First-principles data

KNO3 phase IV in Pnma; DFT-LDA; cell volume per atom: 13.9 Å3/atom [expt.: volume = 15.96 Å³/atom (298 K, diffraction)]
Fe3 Sn1 in P6_3/mmc; PET-OMat-S (machine-learned potential); cell volume per atom: 13.9 Å3/atom [expt.: volume = 13.98 Å³/atom (diffraction)]
Al12 Nb1 Ta2 Ti1 in Pmmm, neutral Al antisite on the Ta site, 32-atom supercell, referenced to the pure elements; r2SCAN meta-GGA; formation energy E_f: 2.49 eV
Rb3NbO8 in I-42m; HSE06@PBE; calculated largest energy gap near the Fermi level: 5.171 eV; calculated HOMO-LUMO energy gap ΔE_HL: 5.171 eV
Hf1 O8 Ti1 Zr2 in Fmm2, substitutional P on the O site (4-fold site), 1/16 substitution; DFT (PBEsol) (remark: doubtful: it relaxed to a cell whose proportions differ from the given one's by over 8%); calculated largest energy gap near the Fermi level: 1.383 eV; calculated HOMO-LUMO energy gap ΔE_HL: 0.000 eV
C5 Hf1 Nb1 Ta3 in Cm; PW91; DOS near E_F (about ±0.4 eV): 0.638 states/eV per atom
Mo1 P2 (010) in Cmc2_1, 5.6 Å thick film; PET-OMAD-S (machine-learned potential); specific surface energy: 1.39 J m-2
Cu (111), 16.8 Å thick film; PW91; DOS near E_F (about ±0.2 eV): 0.322 states/eV per atom